Computed values

Ag<sub>2</sub>CdGeSe<sub>3</sub>Te (space group Amm2) by PBEsol → density of states within about 0.4 eV of the Fermi level 0.302 states/eV per atom
TiMo<sub>3</sub>S<sub>4</sub>Se<sub>4</sub> (space group P3m1), point defect P<sub>S</sub> (site 1 of 4), sublattice concentration 1/16 by LDA → density of states within about 0.4 eV of the Fermi level 0.211 states/eV per atom
Ti<sub>2</sub>Pd<sub>3</sub> (space group C2/m) by HSE06 → density of states within about 0.4 eV of the Fermi level 0.492 states/eV per atom
rock-salt zirconium carbide (space group Fm-3m) by rev-vdW-DF2 → density of states within about 0.4 eV of the Fermi level 0.159 states/eV per atom
Ta2Mo3 (space group P4/mmm) by rMS-RPBEl → density of states within about 0.4 eV of the Fermi level 0.612 states/eV per atom
L12 TiIr3 (space group Pm-3m), Fe substituting for Ir, 1 in 24 by HSE06 → density of states within about 0.4 eV of the Fermi level 0.479 states/eV per atom, spin polarisation near the Fermi level 0.51 %, net spin moment of the cell 3.107 μB, largest spin moment on one atom 3.462 μB
Sc<sub>2</sub>Hf<sub>3</sub>NbN<sub>6</sub> (space group C2/m), point defect C<sub>N</sub> (site 1 of 2), sublattice concentration 1/18 by HSE12s → density of states within about 0.4 eV of the Fermi level 0.214 states/eV per atom
MgY<sub>4</sub>Rh<sub>5</sub> (space group P4/mmm), point defect V<sub>Y</sub> (q = 0) (14-fold site), 40-atom supercell by MS-PBEl → density of states within about 0.4 eV of the Fermi level 0.444 states/eV per atom
Sc<sub>6</sub>C<sub>2</sub>PSe<sub>3</sub> (space group P-1) by r²SCAN+D3(BJ)-ATM → density of states within about 0.4 eV of the Fermi level 0.224 states/eV per atom
hexagonal CaNi3CuB (space group P6/mmm) by r2SCAN → density of states within about 0.4 eV of the Fermi level 0.361 states/eV per atom
Sr2AgGa3Ge4 (space group P-4m2) by r2SCAN → density of states within about 0.4 eV of the Fermi level 0.290 states/eV per atom
L10 CoPt (space group P4/mmm) by WC → density of states within about 0.4 eV of the Fermi level 1.188 states/eV per atom, spin polarisation near the Fermi level -57.61 %, largest spin moment on one atom 1.890 μB; vs lab value: ordered moment = 1.7 μB (for Co, on a powder)